With DFT (LDA), we obtain for an atomically thin sheet of ZrHfS4 [C2/m] (3 layers thick) a valence band maximum below the vacuum level of 6.49 eV.
With DFT-r2SCAN, we obtain for a (11-20) slab of hexagonal-diamond germanium (slab thickness 10.0 Å, H-passivated) a valence band maximum below the vacuum level of 4.64 eV.
Calculations on a (110) film of InAs (about 13 Å thick, with Sb for the outermost As) with DFT-PBEsol yield a valence band maximum below the vacuum level of 4.49 eV.
With DFT-r2SCAN, we obtain for a (110) slab of InScYN3 [I4mm] (film thickness 7.0 Å) a valence band maximum below the vacuum level of 3.78 eV.
Calculations on a (10-10) slab of CdPbS2 [R-3m] (film thickness 5.8 Å) with PBE0@PBE yield a valence band maximum below the vacuum level of 5.85 eV.
With DFT-r2SCAN, we obtain for a sheet of ZrSnS2Se2 a valence band maximum below the vacuum level of 6.53 eV.
Calculations on an atomically thin sheet of rhombohedral tungsten(IV) sulfide (layer number N = 1) with rev-vdW-DF2 yield a valence band maximum below the vacuum level of 5.85 eV. Measurements on WS2 (R3m) find an ionisation energy of 5.74 eV (film, 1 layer).
Calculations on a (010) slab of AlGaN2 [Cm] (film thickness 6.3 Å) with revPBE+D3 yield a valence band maximum below the vacuum level of 5.69 eV.
Calculations on the (11-20) surface of wurtzite CdTe [P63mc] (11.5 Å film) with DFT (LDA) yield a valence band maximum below the vacuum level of 5.56 eV. When CdTe (F-43m) is measured, the ionisation energy is 5.72 eV.
With DFT-PBE, we obtain for a (11-20) slab of NbSiC2 [P6_3mc] (film thickness 6.4 Å) a valence band maximum below the vacuum level of 4.14 eV.
Calculations on a (10-11) slab of CaAl2Si2-type Cd2BaAs2 (film thickness 10.4 Å) with HSE06@PBE yield a valence band maximum below the vacuum level of 4.71 eV.
Calculations on an atomically thin sheet of GeSb2STe3 [R3m] (2 layers thick) with DFT (LDA) (remark: doubtful) yield a valence band maximum below the vacuum level of 4.27 eV.
With DFT-PBE, we obtain for a (001) slab of monoclinic hafnium(IV) oxide [P2_1/c] (film thickness 5.3 Å) a valence band maximum below the vacuum level of 7.04 eV.
With PBE+D3(BJ), we obtain for a sheet of Ga4Te2SeS [Pm] (1 layer) (remark: doubtful) a valence band maximum below the vacuum level of 5.51 eV.
Calculations on an atomically thin sheet of dibismuth tritelluride with DFT-HSE06 yield a valence band maximum below the vacuum level of 5.72 eV.
With DFT-HSE06, we obtain for an atomically thin sheet of Ga2TeS (remark: doubtful) a valence band maximum below the vacuum level of 5.64 eV.